First-principles data

PBE run on SrAu5 (P6/mmm), -1.5% uniaxial strain along [0001] finished: mean atomic volume = 22 A^3/atom; vs experimental value: unstrained SrAu5 (P6/mmm): volume = 21.10 Å³/atom (diffraction)
PBE run on MgSiO3 (C2/m, no. 12) finished: electron effective mass = 0.42 m₀